First-principles data

When unstrained BiBaO2Cl (Cmcm) is measured, the band gap is 3.71 eV (powder, UV-vis diffuse reflectance). orthorhombic BiBaO2Cl (Cmcm) ((001) in-plane biaxial strain of -1%) was studied in HSEsol, where its computed band gap equals 4.4 eV.
Within B3LYP, tetragonal Rb2Cs2Cl3Br (P4mm) ((100) in-plane biaxial strain of +0.8%) is found to have a computed smallest direct gap of 6.120 eV.
Within MACE-MPA-0 (machine-learned potential), tetragonal GeScInSe4 (I-4m2) is found to have a lowest optical phonon at the zone centre (negative if imaginary) of -55.23 cm⁻¹.
Within HSE06 hybrid DFT, InGa2P3 (P63mc) is found to have a computed smallest direct gap of 1.679 eV.
Within DFT (PBE), monoclinic TiZrSi2 (P21/m) is found to have a lattice constant a of 5.182 Å, a lattice constant b of 3.724 Å, a lattice constant c of 6.812 Å, a density of 4.935 g/cm³, a mean distance to the nearest neighbour of 2.550 Å and a β of the conventional cell of 91.17 °.
tetragonal Pb2SeTe (P4/mmm) ([110] axis strained by +1.5%, remaining dimensions unchanged) was studied in DFT (PBE), where its energy relative to the unstrained cell equals 2.326 meV/atom and its uniaxial stress, positive in tension equals 1.481 GPa.
Within SevenNet-0+D3(BJ) (machine-learned potential), hexagonal MoSeTe (P-6m2) (remark: without LO-TO splitting) is found to have a highest zone-center phonon frequency of 337 cm-1.
Within r2SCAN meta-GGA, orthorhombic GeSi11 (C222) is found to have a lattice constant a of 2.648 Å, a lattice constant b of 6.826 Å, a lattice constant c of 20.56 Å, a density of 3.409 g/cm³ and a mean distance to the nearest neighbour of 2.495 Å.
Within HSE06 hybrid DFT, monoclinic Al6Se7 (P21/m) ((100) in-plane biaxial strain of +2%) (remark: doubtful: the step to a band edge, which was taken from another method's bands, may not hold here) is found to have a computed band gap of 0.6 eV.
Within DFT (PBEsol), rhombohedral Cr3TiO6 (R3) (-1% uniaxial deformation along [1-100]) is found to have a net magnetic moment of 0.2 μB/atom.
monoclinic CSi7 (Pm) (-4.5% uniaxial deformation along [100]) was studied in r2SCAN meta-GGA, where its density of states within about 0.2 eV of the Fermi level equals 0.065 states/eV per atom, its energy relative to the unstrained cell equals 30.83 meV/atom and its uniaxial stress, positive in tension equals -12.78 GPa.
Within DFT (PBEsol), cubic Cs4SeS4 (P-43m) is found to have a mean electron effective mass of 2.40 m_e.